DFT results

crystal & symmetry & system & theory & volume [A^3/atom] & experiment \\
\hline
IrTl2BiO8 & Cmmm & - & SevenNet-l3i5 (machine-learned potential) & 14.3 & - \\
Au$_{3}$NbSeTe$_{3}$ & R3m, rhombohedral & - & r²SCAN & 30.2 & - \\
NiAgCu$_{6}$ & Pmm2, orthorhombic & (010) plane strained biaxially by -1% & PBEsol & 11.8 & - \\
cubic SnTe & - & uniaxially strained by -0.8% along [001] & HSE06 & 31.8 & unstrained SnTe (Fm-3m): volume 31.45 Å³/atom (diffraction) \\
Zn$_{7}$S$_{5}$SeTe & R3m, rhombohedral & uniaxially strained by +1.5% along [0001] & PBEsol & 21.0 & - \\
C$_{10}$H$_{8}$N$_{2}$S & P$\bar{1}$, triclinic & under 4.5 GPa & r²SCAN+D3(BJ)-ATM & 8.4 & C10H8N2S (P-1) at ambient pressure: volume 10.49 Å³/atom (120 K, diffraction) \\
V$_{2}$Pd$_{3}$Pt$_{3}$ & Fmmm, orthorhombic & - & r²SCAN+rVV10 & 14.5 & - \\
In$_{6}$S$_{7}$ & P2$_{1}$/m, monoclinic & - & r²SCAN & 23.4 & volume 22.86 Å³/atom (diffraction) \\